First-principles data

At the TASK level, BaSrSnS4 (space group I4mm, #107) shows a theoretical min. direct gap of 1.510 eV.

At the r2SCAN level, copper(II) carbodiimide (space group P6_3/mmc, #194) shows an atomic volume of 10.1 A^3/atom. In experiments on CuCN2 (Cmcm), the volume is 10.86 Å³/atom (diffraction).

According to SevenNet-l3i5 (machine-learned potential), SrMnSb (space group P4/nmm, #129) (pressurized to 4.5 GPa) has a bulk modulus K of 45 GPa.

At the HSE06 level, Ge3Si2C (space group P3m1, #156) (+3% strain applied along the [0001] axis) shows a theoretical electronic band gap of 0.00 eV.

According to PBEsol, Cu3FeS4 (space group I-42m) has a density of states N(E) averaged over approximately EF ± 0.2 eV of 0.563 states/eV per atom, a spin polarization ratio near the Fermi energy of 26.41 %, a Voigt–Reuss–Hill shear modulus of 20.59 GPa, a VRH Young's modulus of 57.35 GPa, an elastic tensor component C11 of 108.5 GPa and an elastic tensor component C12 of 83.61 GPa.

According to r2SCAN, CdCr2GeO6 (space group R3, #146) (remark: without LO-TO splitting) has a highest Γ-point phonon frequency of 680 cm^-1.

At the PBEsol level, YCuZnIn2 (space group I4mm, #107) (constrained to the YCuZnAl2 lattice) shows a density of states N(E) averaged over approximately EF ± 0.2 eV of 0.374 states/eV per atom.

According to rVV10, silicon dioxide (space group P-3m1, #164) has a Voigt–Reuss–Hill shear modulus of 55.08 GPa, a VRH Young's modulus of 137.5 GPa, an elastic tensor component C11 of 471.5 GPa, an elastic tensor component C12 of 115.9 GPa and an elastic tensor component C13 of 8.95 GPa. When SiO2 (amorphous, fused quartz) is measured, the shear modulus is 31 GPa (293 K). When SiO2 (amorphous, vitreous silica) is measured, the Young's modulus is 72 GPa.

According to PET-OMat-S (machine-learned potential), CuAuBiSn2 (space group P3m1, #156) (remark: without LO-TO splitting) has a highest Γ-point phonon frequency of 165 cm^-1.

At the PET-MAD-S 1.6+D3(BJ) (machine-learned potential) level, GaBN2 (space group P-4m2, #115) (+2% strain applied along the [110] axis) shows a strain energy of 3.335 meV per atom and a uniaxial stress (tension positive) of 6.583 GPa.

According to r2SCAN, zinc metasilicate (space group Cmcm, #63) has a theoretical electronic band gap of 3.68 eV.

At the BEEF-vdW level, epsilon-Fe3Ge (-3.6% isotropic strain within the (0001) plane) shows an atomic volume of 11.5 A^3/atom. Experiment gives unstrained Fe3Ge (P63/mmc) a volume of 12.21 Å³/atom (diffraction).

At the r²SCAN+D3(BJ) level, Nb2SnSSe5 (space group P3m1, #156) shows an atomic volume of 22.9 A^3/atom.

According to r2SCAN, CsEuTe2 (space group P63/mmc) (+1.2% uniaxial strain along [0001]) has a density of states N(E) averaged over approximately EF ± 0.2 eV of 0.828 states/eV per atom, a spin polarization ratio near the Fermi energy of 75.68 %, a largest on-site spin moment of 6.287 μB, a strain energy of 0.509 meV per atom and a uniaxial stress (tension positive) of 0.351 GPa.

According to HSE06, zinc sulphide (space group P6_3mc, #186) has an a-axis lattice constant of 3.832 Å, a lattice parameter c of 50.12 Å, a calculated density of 4.061 g/cm3 and a mean nearest-neighbor separation of 2.347 Å. In experiments on it, a = 3.82, c = 50.08 Å (16-layer polytype, diffraction). In experiments on ZnS (wurtzite, P63mc), the density is 4 g/cm³ (293 to 298 K).

According to PBEsol+SOC, PbCuPt2O6 (space group Cmmm, #65) has a total magnetic moment per atom of 0.05 μ_B/atom.

According to LDA, vanadium disilicide (space group Pnma, #62) has a ΔHf of -0.42 eV atom⁻¹. In experiments on VSi2 (P6222), the formation enthalpy is -122 kJ/mol (298 K, Knudsen effusion mass spectrometry).

At the HSE06 level, K2NaZnF6 (space group I4/m, #87) shows a theoretical electronic band gap of 0.00 eV.

At the PBEsol level, Y2Fe2In (space group Cmmm, #65) (+0.8% isotropic strain within the (010) plane) shows an atomic volume of 20.2 A^3/atom.

At the HSE06 level, Nb5C4N (space group R-3m, #166) (pressurized to 2.5 GPa) shows a theoretical electronic band gap of 0.00 eV.

At the WC+SOC level, cadmium(II) oxide (space group Fm-3m, #225) ([001] axis strained by -4.5%, remaining dimensions unchanged) shows a density of states N(E) averaged over approximately EF ± 0.2 eV of 0.138 states/eV per atom.

According to M05, Sr5Se2S2Te (space group Immm) has a theoretical min. direct gap of 4.199 eV.

At the HSE06 level, BeMg2Se2Te (space group P3m1, #156) shows a theoretical electronic band gap of 3.16 eV.

According to MACE-MPA-0 (machine-learned potential), ScHf3C2Se2 (space group P3m1, #156) has a ΔHf of -1.22 eV atom⁻¹.

At the LDA level, C2N4O4Se3 (space group C2/c, #15) shows a theoretical min. direct gap of 1.117 eV.

According to PBEsol, TlInF6 (space group R-3, #148) (remark: doubtful) has a harmonic average of the effective mass of holes over crystal directions of 2.060 m_0.

At the LDA level, WIr3 (space group Pm-3m, #221) shows an atomic volume of 14.1 A^3/atom. As measured, WIr3 (P63/mmc) has a volume of 14.35 Å³/atom (diffraction).

At the N12 level, Mn3FeZn12 (space group Im-3m, #229) shows a total magnetic moment per atom of 0.45 μ_B/atom.

According to PBEsol, Zr2MnIr2NiAl2 (space group P-4m2, #115) has an elastic tensor component C33 of 274.6 GPa, an elastic tensor component C44 of 87.76 GPa, a Poisson's ratio (Voigt–Reuss–Hill average) of 0.330, a polycrystalline longitudinal elastic wave velocity vl of 5.406 km s⁻¹, an isotropic aggregate VS of 2.721 km s⁻¹ and an elastic Debye temperature θD of 370.4 K.

At the r²SCAN+D3(BJ) level, Zr3AlN (space group Cmcm, #63) shows a density of states N(E) averaged over approximately EF ± 0.2 eV of 0.530 states/eV per atom.

According to SevenNet-0 (machine-learned potential), Tl2AlF6 (space group C2/m) (remark: doubtful: it relaxed to a cell whose proportions differ from the given one's by over 8%) has a Voigt–Reuss–Hill shear modulus of 4.63 GPa, a VRH Young's modulus of 12.65 GPa, a Poisson's ratio (Voigt–Reuss–Hill average) of 0.368, a polycrystalline longitudinal elastic wave velocity vl of 1.908 km s⁻¹, an isotropic aggregate VS of 0.873 km s⁻¹ and an elastic Debye temperature θD of 114.6 K.

At the r2SCAN level, Sc2ZrNiCu2Al3 (space group Amm2, #38) (+2.25% biaxial strain in (100), no Poisson relaxation) shows a density of states N(E) averaged over approximately EF ± 0.2 eV of 0.503 states/eV per atom, a strain energy of 11.97 meV per atom and a ⟨σ∥⟩ (tension positive) of 5.055 GPa.